Computed values

formula & symmetry & case & theory & remark & result & measured \\
\hline
(001) VW$_2$Si$_6$ surface & #71 & 9.5 Å film & PBEsol & - & ⟨d$_{NN}$⟩ 2.537 angstrom; film thickness measured between the outermost atomic centers 7.800 angstrom; minimum nearest-neighbour distance 2.499 angstrom & - \\
SrHfO$_3$ (strontium hafnate) & #63 & N substituting for O ($\mathrm{N_{O}}$) (site 3 of 3), 8.33% N & r2SCAN & - & total spin magnetic moment of the cell 0.999 μ_B & - \\
(10$\bar{1}$1) CaAl2Si2-type BaCd$_2$As$_2$ surface & - & 13.9 Å film & LDA & - & electron affinity (EA) 4.0 eV & - \\
YSc2Al2N5 & C2/m & - & revTPSS & doubtful: it includes the strain energy of another functional's geometry & formation energy -1.5 eV per atom & - \\
NbS$_2$Cl$_2$ & #12 & two-dimensional structure, 1 layer & HSE06 & - & electron affinity (EA) 3.6 eV & - \\
(100) GaAlP$_2$ surface & #115 & 5.8 Å film & PBEsol & doubtful: it includes the strain energy of another functional's geometry & surface formation energy 1.0 J m⁻² & - \\
(010) Pb$_2$SnS$_3$ surface & #11 & 4.2 Å film & HSE06@PBE & - & calculated lowest direct bandgap 2.338 eV & - \\
(110) bcc potassium surface & - & 11.2 Å film & PBE & - & electronic density of states near the Fermi level (within about 0.2 eV) 0.889 states/eV per atom & - \\
Fe$_2$Co$_3$PtNi$_2$ & #42 & - & PBEsol & - & net spin moment 1.4 μB per atom & - \\
Tl$_3$SbS$_3$ & #160 & P substituting for S ($\mathrm{P_{S}}$), 1 in 12 & PBEsol & doubtful: the moment doesn't fit the electron count, so bands are partly filled on this k-mesh & total spin magnetic moment of the cell 0.826 μ_B; maximum atom-resolved spin moment 0.221 μ_B & - \\
TlPbI$_3$ (thallium lead iodide) & #63 & Bi substituting for Pb ($\mathrm{Bi_{Pb}}$), 1 in 6 & r2SCAN & - & unit cell dimension a 4.649 angstrom; lattice parameter b 15.12 angstrom; c-axis lattice parameter 12.15 angstrom; mean dopant–neighbour distance over the 6 closest atoms 3.200 angstrom; change in average atomic volume 0.543 % & - \\
PbSnSSe & R3m & (11-20) surface, 8.5 Å film & PBEsol & - & electron affinity (EA) 3.6 eV & - \\
(110) rutile titanium dioxide surface & #136 & 12.9 Å film & r2SCAN & - & E$_{vac}$ − E$_{VBM}$ 7.8 eV & ionisation energy 8.2 eV ((110) face) \\
(11$\bar{2}$0) Al$_5$P$_2$As$_3$ surface & #160 & 5.9 Å film & PBEsol & - & surface formation energy 0.9 J m⁻² & - \\
YInSc$_8$Ga$_2$N$_{12}$ & #12 & - & r2SCAN+D3(BJ)-ATM+SOC & - & direction-averaged hole mass m$_h$ (harmonic mean) 0.408 m_e & - \\
Si5C & Imm2 & (100) surface, 5.3 Å film & PBEsol & - & calculated band-gap energy 0.0 eV & - \\
YGa$_2$ & #191 & Sn substituting for Ga ($\mathrm{Sn_{Ga}}$), 12.5% Sn & PW91 & - & electronic density of states near the Fermi level (within about 0.4 eV) 0.385 states/eV per atom & - \\
HfTiGa4 & I-4m2 & Hg substituting for Ga (next to 6 Ga, 2 Hf and 4 Ti), 1 in 16 & PBEsol & - & substitutional energy 0.7 eV & - \\
AlGaN$_2$ & #156 & Sc substituting for Al ($\mathrm{Sc_{Al}}$) (site 3 of 3), 1 in 12 & PBEsol & - & unit cell dimension a 3.164 angstrom; c-axis lattice parameter 15.32 angstrom; mean dopant–neighbour distance over the 4 closest atoms 2.037 angstrom; change in average atomic volume 1.343 % & - \\
K$_2$PdCl$_6$ (potassium hexachloropalladate(IV)) & #225 & (111) surface, 11.5 Å film & r2SCAN & doubtful: it includes the strain energy of another functional's geometry & surface formation energy 0.1 J m⁻² & - \\
Sb6S2Se3Te4 & P1 & As substituting for Te (site 4 of 4), 1 in 8 & r2SCAN & doubtful: it includes the strain energy of another functional's geometry & substitutional energy 0.5 eV & - \\
In$_2$NP & #160 & - & PBEsol & - & unit cell dimension a 3.818 angstrom; c-axis lattice parameter 19.15 angstrom; mass per unit volume 5.658 g/cm^3; ⟨d$_{NN}$⟩ 2.267 angstrom; minimum nearest-neighbour distance 2.163 angstrom & - \\
(100) AgCuAu$_2$Sn$_2$ surface & #71 & 8.0 Å film & PBE & - & E$_{vac}$ − E$_F$ 4.4 eV & - \\
(100) AuCu surface & #59 & 4.2 Å film & PBEsol & - & E$_{vac}$ − E$_F$ 4.9 eV & - \\